r2SCAN+rVV10 run on Co2Ge3O8 [C2/m] finished: maximum local spin moment = 2.590 μB
DFT-PBEsol run on CdZn3S3Te [R3m], neutral Zn self-interstitial (Zn_i), 32-atom cell, from the pure elements finished: formation energy = 1.8 eV
TM run on MnB [Cmcm], Lu substituting for Mn, 25% Lu finished: density of states within about 0.4 eV of the Fermi energy = 0.564 states/eV per atom, spin polarization near the Fermi level = 2.18 %, total magnetic moment per cell = 6.191 μB, maximum local spin moment = 2.466 μB
DFT (LDA) run on MgHgI2 [R-3m] (remark: doubtful: it includes the strain energy of another functional's geometry) finished: formation energy = -0.9 eV per atom
LAK run on diamond-cubic Ge [Fd-3m] finished: V/N = 24 A^3/atom [measured: volume 22.63 Å³/atom (diffraction)]
DFT-PBEsol run on CsAuF6 [R-3], (11-20) surface, 4.0 Å film finished: calculated direct gap E_g,dir = 2.416 eV
DFT-PBEsol run on TaNb4Ga3 [I4/mcm] finished: V/N = 16 A^3/atom
hybrid DFT (HSE06) run on Fe5Pt2PdNi2 [P4/mmm] (remark: doubtful: it includes the strain energy of another functional's geometry) finished: formation energy = -0.3 eV per atom
hybrid DFT (HSE06) run on Ca5Au2 [P-1], substitutional Hf impurity at the Ca site (Hf_Ca) (3-fold site), 1 in 20 finished: energy of substitution = 1.7 eV
DFT-PBEsol run on Hf10PtSb5 [C2], neutral Sb vacancy (V_Sb) (next to 10 Hf), 32-atom cell finished: density of states within about 0.4 eV of the Fermi energy = 0.766 states/eV per atom
DFT-PBEsol run on PtCuAl3 [P3m1], (11-20) slab, 8.4 Å film finished: surface energy = 1.4 J/m2
MACE-MPA-0 (machine-learned potential) run on InAl2NAs2 [Cm], O substituting for N, 1 in 6 finished: energy of substitution = -2.9 eV
SCAN+rVV10 run on ScAlGe, slab model of the (100) surface, about 8 Å thick (on the ordered crystal's own axes), with Tl for the outermost Al finished: vacuum work function = 3.3 eV
hybrid DFT (HSE06) run on Fe4AlSi3 [P4/mmm], neutral Al vacancy (V_Al), 32-atom cell, from the pure elements (remark: doubtful: it includes the strain energy of another functional's geometry) finished: formation energy = 4.0 eV
TASK run on monoclinic Cu2SiS3 [Cc], Cr substituting for Cu (site 1 of 2), 25% Cr finished: total magnetic moment per cell = 5 μB, maximum local spin moment = 3.876 μB
RPA@r2SCAN run on ZnAlInSiN4 [I-4] finished: ΔH_mix relative to ZnAl2SiN4 (I-42m) and ZnIn2SiN4 (I-42m) = -2.698 meV/atom
hybrid DFT (HSE06) run on La4Ga3Sn [Pmm2], neutral Ga vacancy (V_Ga) (site 1 of 3), 32-atom cell, from the pure elements (remark: doubtful: it includes the strain energy of another functional's geometry) finished: formation energy = 2.4 eV
AM05 run on SrCrMn2F8 [Cmmm], (100) slab, 10.5 Å film (remark: not the ground state) finished: calculated band-gap energy = 0.0 eV
DFT (r2SCAN) run on Pt2Au2Cu3 [P-1] finished: lattice parameter a = 2.796 angstrom, unit-cell edge length b = 6.030 angstrom, lattice constant c = 6.710 angstrom
WC run on CdGePAs [C2], substitutional Al impurity at the Ge site (Al_Ge), 1 in 10 finished: calculated largest energy gap near the Fermi level = 0.348 eV, calculated energy gap between occupied and unoccupied states = 0.000 eV
DFT-PBEsol run on BaSiGe [P213] finished: ΔH_mix relative to BaSi2 (P4332) and BaGe2 (P4332) = 14.90 meV/atom
HSEsol run on FeCuSbAsO6 [R3] finished: magnetization M = 0.3 μ_B/atom
hybrid DFT (HSE06) run on Ti2SnN [R3m], (11-20) slab, 9.2 Å film (remark: doubtful: it includes the strain energy of another functional's geometry) finished: surface energy = 1.4 J/m2
DFT (r2SCAN) run on AgGeSiP3 [P1] finished: lattice parameter a = 3.753 angstrom, unit-cell edge length b = 5.609 angstrom, lattice constant c = 6.641 angstrom, ρ_calc = 4.150 g/cm3, mean nearest-neighbor separation = 2.282 angstrom, mean interatomic distance between germanium and its 4 nearest neighbouring atoms = 2.342 angstrom
r2SCAN+SOC run on Mo2Al [P-3m1], (10-11) slab, 6.6 Å film (remark: doubtful: it includes the strain energy of another functional's geometry) finished: surface energy = 2.5 J/m2
r2SCAN+SOC run on BaZnO2 [Pnma], (100) surface, 6.0 Å film finished: ionization potential = 3.4 eV
DFT (r2SCAN) run on WCr2 [I4/mmm], (001) slab, 13.2 Å film (remark: doubtful) finished: surface energy = 2.5 J/m2
SCAN+rVV10 run on Ca3Mg2Al7, (100) film, about 14 Å thick (on the ordered crystal's own axes) (remark: doubtful: a label or description may not fit the structure that was computed) finished: density of states within about 0.2 eV of the Fermi energy = 0.399 states/eV per atom
DFT-PBEsol run on TiV5 [C2/m], substitutional Zr impurity at the Ti site (Zr_Ti), 1 in 4 finished: density of states within about 0.4 eV of the Fermi energy = 1.580 states/eV per atom
hybrid DFT (HSE06) run on Ru4Ir5 [I4/mmm], (110) surface, 11.4 Å film (remark: doubtful: it includes the strain energy of another functional's geometry) finished: surface energy = 3.7 J/m2
DFT (r2SCAN) run on AuCoS2 [P63/mmc], substitutional Rh impurity at the Co site (Rh_Co), 1 in 8 finished: energy of substitution = -0.1 eV
hybrid DFT (HSE06) run on BaAu3Si [I4mm], (100) surface, 4.7 Å film finished: calculated band-gap energy = 0.0 eV